Simulation summary

Calculations on Na2CdGe2Se6 [Cc] with revTPSS yield an atomic volume of 28.1 Å³ per atom. In experiments on it, the volume is 27.11 Å³/atom (296 K, diffraction).

Calculations on DyO4V [I41/amd, tetragonal] with BEEF-vdW yield an atomic volume of 13.8 Å³ per atom. Experimentally, it has a volume of 13.42 Å³/atom (diffraction).

Calculations on cubanite (CuFe2S3) [Pnma, orthorhombic] with BEEF-vdW yield an atomic volume of 18.8 Å³ per atom. In experiments on CuFe2S3 (Pnma), the volume is 18.68 Å³/atom (diffraction).

With optB86b-vdW, we obtain for Pd2TiIn [Fm-3m] an atomic volume of 16.4 Å³ per atom.

Calculations on rutile MnF2 [P42/mnm] with vdW-DF3-opt2 yield an atomic volume of 13.1 Å³ per atom. Experiment gives MnF2 (P42/mnm) a volume of 13.11 Å³/atom (diffraction).

Calculations on cubic OV with r2SCAN+rVV10 yield an atomic volume of 9.6 Å³ per atom. Experiment gives OV (Fm-3m) a volume of 8.57 Å³/atom (diffraction).

With r2SCAN+D3, we obtain for zinc-blende CuCl [F-43m] an atomic volume of 18.8 Å³ per atom. In experiments on it, the volume is 19.90 Å³/atom (diffraction).

Calculations on marcasite-type OsP2 [Pnnm] with r2SCAN+D4 yield an atomic volume of 14.7 Å³ per atom. As measured, it has a volume of 14.64 Å³/atom (diffraction).

Calculations on Bi4GeTe7 [P-3m1, trigonal] with r2SCAN yield an atomic volume of 34.8 Å³ per atom.

Calculations on P2Se5 [P21/c, monoclinic] with vdW-DF-cx yield an atomic volume of 24.8 Å³ per atom. Experimentally, it has a volume of 26.97 Å³/atom (295 K, diffraction).

Calculations on Pd2Si [P-62m] with SCAN yield an atomic volume of 13.8 Å³ per atom. Experiment gives Pd2Si (P-62m) a volume of 13.94 Å³/atom (diffraction).

Calculations on rock-salt IRb with PET-OMATPES (a learned potential that was trained on r2SCAN), at its own relaxed structure and not DFT's yield an atomic volume of 50.8 Å³ per atom. Experiment gives it a volume of 49.47 Å³/atom (diffraction).

Calculations on L12 LuPt3 with r2SCAN yield an atomic volume of 16.8 Å³ per atom. Measurements on it find a volume of 16.33 Å³/atom (diffraction).

With RPBE, we obtain for pyrite-type PtSb2 an atomic volume of 23.9 Å³ per atom. Measurements on it find a volume of 22.28 Å³/atom (diffraction).

Calculations on AsGa with optB88-vdW yield an atomic volume of 23.6 Å³ per atom. As measured, AsGa (F-43m) has a volume of 22.59 Å³/atom (diffraction).

Calculations on CuO4S [Pnma, orthorhombic] with BEEF-vdW yield an atomic volume of 12.2 Å³ per atom. Experiment gives CuO4S (Pnma) a volume of 11.30 Å³/atom (diffraction).

With vdW-DF3-opt2, we obtain for monticellite (CaMgSiO4) [Pnma] an atomic volume of 12.2 Å³ per atom. As measured, it has a volume of 12.20 Å³/atom (diffraction).

With LDA, we obtain for B2 CoHf an atomic volume of 14.6 Å³ per atom. In the lab, CoHf (Pm-3m) shows a volume of 15.84 Å³/atom (diffraction).

With PET-OMat (a learned potential that was trained on PBE), at its own relaxed structure and not DFT's, we obtain for SmS [Fm-3m] an atomic volume of 22.7 Å³ per atom. When it is measured, the volume is 23.15 Å³/atom (diffraction).

Calculations on rock-salt CoO with vdW-DF-cx yield an atomic volume of 8.8 Å³ per atom. Measurements on it find a volume of 9.65 Å³/atom (diffraction).

Calculations on 3R-CuFeO2 with B3LYP yield an atomic volume of 11.8 Å³ per atom. In the lab, CuFeO2 (R-3m) shows a volume of 11.41 Å³/atom (diffraction).

Calculations on 3R-Cl2Zr with PBE0 yield an atomic volume of 24.6 Å³ per atom. Experimentally, it has a volume of 21.33 Å³/atom (diffraction).

With PBE, we obtain for CsLu7Se11 [Cmce] an atomic volume of 29.1 Å³ per atom. In experiments on it, the volume is 28.19 Å³/atom (293 K, diffraction).

Calculations on TmAu2 [I4/mmm] with MACE-MPA-0 (a learned potential that was trained on PBE), at its own relaxed structure and not DFT's yield an atomic volume of 20.7 Å³ per atom. Experiment gives it a volume of 19.69 Å³/atom (diffraction).